First-principles data

Compound	Symmetry	Method	Mean atomic volume [Å³/atom]	measured
rhombohedral RbBiCu₂Cl₆	R3̄	r²SCAN+rVV10	30	-
CrMnFeGa	I-4m2	DFT-r2SCAN	13	-
monoclinic Gd₃Ni₂	C2/m	DFT-r2SCAN	23	volume 23.18 Å³/atom (293 K, diffraction)
monoclinic InIrF₆	C2/m	r²SCAN+rVV10	13	-
tetragonal YCuAsO	P4/nmm	DFT-r2SCAN	16	-
tetragonal Y₂Cu₄ZnSi₃	P4̄m2	DFT-r2SCAN	16	-
Tl2PbPuCl8	P2/m	r²SCAN+rVV10	31	-
CeAm2N3	Immm	DFT-r2SCAN	16	-
orthorhombic KSr₂Cd₂Sb₃	Pnma	r²SCAN+rVV10	31	-
triclinic SrLa₄Co₂	P1̄	DFT-r2SCAN	34	-
rhombohedral SrGa₂P₂	R3̄m	DFT-r2SCAN	22	-
orthorhombic Li₃(NH₂)₂I	Cmc2₁	DFT-r2SCAN	13	-
monoclinic Na₂Si₃P₃	C2/m	DFT-r2SCAN	21	-
orthorhombic La₂IrPdSi₄	Amm2	DFT-r2SCAN	20	-
triclinic Fe₃Cr₂V(PO₄)₆	P1	r²SCAN+U	12	-
monoclinic Tl₂Mn₂ZrS₄	C2/m	DFT-r2SCAN	22	-
hexagonal Ta₄ZnAlC₂	P6̄m2	DFT-r2SCAN	14	-
monoclinic Cs₃NaTc₂O₈	C2/m	DFT-r2SCAN	20	-
monoclinic CdInF₃	C2/m	r²SCAN+rVV10	16	-
orthorhombic ZnNiPt₂O₆	Cmmm	r²SCAN+U	11	-
rhombohedral Dy₆SbO₁₂	R3̄	DFT-r2SCAN	14	-
hexagonal SrCe₂N₃	P6₃/mmc	DFT-r2SCAN	17	-
hexagonal Tl₅Mn₃Cl₁₂	P6̄2m	r²SCAN+U+rVV10	26	-
tetragonal MgGa	P4/mmm	DFT-r2SCAN	18	MgGa (I41/a): volume 19.16 Å³/atom (diffraction)